Calculated properties

According to r2SCAN, cubic NbKO$_3$ [Pm$\bar{3}$m, cubic] (remark: doubtful) has an effective mass of electrons of 0.42 m₀.
According to PET-OMAD-S (machine-learned potential), Zr2Ta2NbCo [C2/m] (+1% uniaxial strain along [001]) has a strain energy of 0.506 meV/atom and a uniaxial stress σ (positive in tension) of 0.913 GPa.
According to LDA, LiLuF4 [I41/a] has a formation enthalpy of -3.92 eV per atom.
According to PBEsol, RhCo7 [Fm-3m] has a formation enthalpy of 0.05 eV per atom.
Experiment gives unstrained Ag (Fm-3m) a volume of 16.87 Å³/atom (diffraction). At the r2SCAN level, face-centered cubic Ag (+0.75% equibiaxial strain in (111)) (remark: doubtful: the k-mesh, or the interpolation on it, may be too coarse) shows an average volume per atom of 17.4 Å^3/atom.
According to optB88-vdW, hexagonal Co$_6$TiGe$_6$ [P6/mmm, hexagonal] (under uniaxial strain of -2.25% in the [0001] direction, other dimensions fixed) has a DOS within ~0.4 eV of E$_F$ of 0.712 states/eV per atom.
At the MACE-MPA-0+D3(BJ) (machine-learned potential) level, BeCuGaTe3 [Cc] (remark: without LO-TO splitting) shows an ω$_{max}$(Γ) of 507 cm^-1.
According to r2SCAN, tetragonal AlCuNi$_2$ [P4/mmm, tetragonal] has a Debye characteristic temperature from elastic data of 508.7 K.